Computed values

According to BLYP, NRuW in C2/m has a density of states N(E) averaged over approximately E_F ± 0.2 eV of 0.584 states/eV per atom.
According to r2SCAN+D3(BJ)-ATM, BiOSbSr₄ in I4mm has a mean atomic volume of 31 Å³ per atom.
At the v2-sregTM level, InTi₃ in I4/mmm shows a calculated band-gap energy of 0.0 eV.
At the HISS+SOC level, Be₃SeTe₄Zn₂ in R3m shows a calculated smallest valence-to-conduction band gap at the same k-point of 2.154 eV.
According to vdW-DF3-opt1, Ga₄InSb₅ in Imm2 has a calculated band-gap energy of 0.0 eV.
According to r²SCAN, ILaNa₂O₆ in R3̄ (-2% biaxial strain in the (11-20) plane) has a static dielectric constant κ of 14.
At the GGA-PBEsol level, Al₆InSb₇ in R3m shows a wavenumber of the lowest-lying optical phonon at the Brillouin zone centre (negative if imaginary) of 25.36 cm⁻¹.
At the r²SCAN level, HgN₂ in C2/m (remark: without LO-TO splitting) shows a highest Γ-point phonon frequency of 2402 cm⁻¹.
According to HSE06, HISSr in P6₃mc (remark: doubtful: the cell may not be fully relaxed; without LO-TO splitting) has a highest Γ-point phonon frequency of 2705 cm⁻¹.
At the HSE06 level, AgCuNiTa in I4̄m2 (on the lattice of TaRhNiCu) shows a magnetic moment per atom of 0.2 μ_B/atom.
According to GGA-PBEsol, AlGaIr₂ in P4/mmm has a bulk modulus B of 249 GPa.
At the r²SCAN level, KS₂Y in P3̄m1 shows a mean atomic volume of 26 Å³ per atom. When KS2Y (R-3m) is measured, the volume is 25.54 Å³/atom (293 K, diffraction).
According to r²SCAN, LiMg2AlSe4 in I-4 has a calculated smallest valence-to-conduction band gap at the same k-point of 3.328 eV.
According to rSCAN, Cs2LiAlCl6 in Fm-3m has a m_e* of 0.51 m_0.
According to HSE06, HgMn₅S₂Te₄ in P3m1 (remark: not the ground state) has a mean atomic volume of 30 Å³ per atom.
According to TPSS, Ca₂GeHg in Fm3̄m has a formation energy from the elements of -0.7 eV atom⁻¹.
According to HSE06, Sc2FeRuIn2 in Amm2 (+3.6% uniaxial strain along [100]) has a mean atomic volume of 18 Å³ per atom.
At the r²SCAN level, HfZn₃ in Pm3̄m shows a density of states N(E) averaged over approximately E_F ± 0.2 eV of 0.572 states/eV per atom, a ⟨v_F⟩ of 5.204 10⁵ m/s, a polarization-averaged intraband plasma energy of 5.489 eV and a direction-averaged ρλ of 9.807 10⁻¹⁶ Ω m².
According to r²SCAN, aluminum monoxycarbide in I4̄2d has a m_e* of 0.38 m_0.
According to HSE06, Ba2Sr3Pd in Immm has a calculated band-gap energy of 0.0 eV.
According to LAK, MgCdAg2 in Fm-3m has a mean atomic volume of 20 Å³ per atom. Experiment gives it a volume of 18.29 Å³/atom (diffraction).
According to GGA-PBEsol, BeS₄Zn₃ in P4̄3m has a m_e* of 0.23 m_0.
According to r²SCAN, HfMgSc in P3m1 has a basal-plane ρλ of 21.10 10⁻¹⁶ Ω m² and a ρλ along the c-axis of 76.65 10⁻¹⁶ Ω m².
According to r²SCAN, Ag₃FO₄S in P4̄3m has a formation energy from the elements of -1.0 eV atom⁻¹.